Computed values

According to r2SCAN, Li<sub>3</sub>UO<sub>4</sub> (space group I4/mmm) has a crystal density of 6.42 g/cm³, an energy above the convex hull of competing phases of -41 meV per atom and an atomisation energy per atom of 5.51 eV atom⁻¹. According to r2SCAN, Li<sub>12</sub>Zn<sub>3</sub>Al<sub>3</sub>Sn<sub>2</sub> (space group R3m) (ISPIN = 1) has a volume per atom of 15.8 Å^3/atom. According to r2SCAN+rVV10, Pb2SeBr2 (space group Pnma) (remark: without LO-TO splitting) has a top zone-centre optical mode of 165 cm^-1. At the r2SCAN+rVV10 level, Na2AuSb (space group R3m) shows a volume per atom of 23.8 Å^3/atom. In experiments on Na2AuSb (Cmcm), the volume is 25.62 Å³/atom (diffraction). According to a learned potential, on a structure that the potential relaxed and DFT didn't, Li<sub>2</sub>Ti<sub>3</sub>NbN<sub>5</sub> (space group P3m1) has a V<sub>MLIP</sub> (MLIP-relaxed geometry, not DFT-relaxed) of 9.26 Å^3/atom, a MLFF formation energy E<sub>form</sub> of the MLFF-optimised structure without DFT re-optimisation of -1.376 eV atom⁻¹ and a MLIP energy above competing phases (MLIP-relaxed structure, no DFT relaxation) of 59 meV per atom. According to r2SCAN+rVV10, SrP<sub>3</sub> (space group C2/m) has an enthalpy of formation of -0.80 eV atom⁻¹. At the r2SCAN level, La3MnAlS7 (space group P63) shows a theoretical lowest direct bandgap of 2.18 eV. At the r2SCAN+rVV10 level, V<sub>2</sub>O<sub>5</sub> (space group P2<sub>1</sub>/m) shows an enthalpy of formation of -2.46 eV atom⁻¹. In experiments on V2O5 (Pmmn), the formation enthalpy is -373 kcal/mol (298 K). At the Boltzmann equation in PET-MAD, on a structure that the potential relaxed and DFT didn't level, AgGaO<sub>2</sub> (space group Pna2<sub>1</sub>) (temperature: 300) shows a relative coherence contribution to the lattice thermal conductivity at 300 K (BTE, machine-learned potential) of 33 %, a MLIP-BTE ratio of four-phonon to total scattering for heat-conducting modes at T = 300 K of 25 % and a MLIP-BTE mean free path Λ<sub>50</sub> at 50% thermal conductivity accumulation at 300 K of 2.3 nm. According to r2SCAN+rVV10, InSiHS (space group Pmn2<sub>1</sub>) has a magnetic moment of 0.00 μB/atom. At the PBEsol level, merenskyite (PdTe<sub>2</sub>) shows an electron-phonon resistivity at 300 K of 17.5 μΩ·cm. In experiments on it, the resistivity is 23 μΩ cm (single crystal, 295 K, electrical transport). According to a learned potential, on a structure that the potential relaxed and DFT didn't, La<sub>2</sub>GeC (space group I-42d) has a V<sub>MLIP</sub> (MLIP-relaxed geometry, not DFT-relaxed) of 23.51 Å^3/atom, a MLFF formation energy E<sub>form</sub> of the MLFF-optimised structure without DFT re-optimisation of -0.607 eV atom⁻¹ and a MLIP energy above competing phases (MLIP-relaxed structure, no DFT relaxation) of 36 meV per atom. At the r2SCAN level, GaAlSb2 (space group P3m1) shows a magnetic moment of 0.00 μB/atom. According to r2SCAN, of the electrons alone, at long wavelengths, PbLaCuS3 (space group Cmcm) has a double refraction of 0.295 and a real part of the refractive index of 2.900. According to r2SCAN, KAg<sub>2</sub>As (space group Pmmn) has a crystal density of 5.35 g/cm³, an energy above the convex hull of competing phases of 139 meV per atom and a total DOS at the Fermi energy of 0.04 per eV per atom. According to r2SCAN, Sc<sub>2</sub>PbH<sub>2</sub> (space group I4/mmm) has a crystal density of 6.91 g/cm³, an atomisation energy per atom of 3.77 eV atom⁻¹ and a total DOS at the Fermi energy of 0.191 per eV per atom.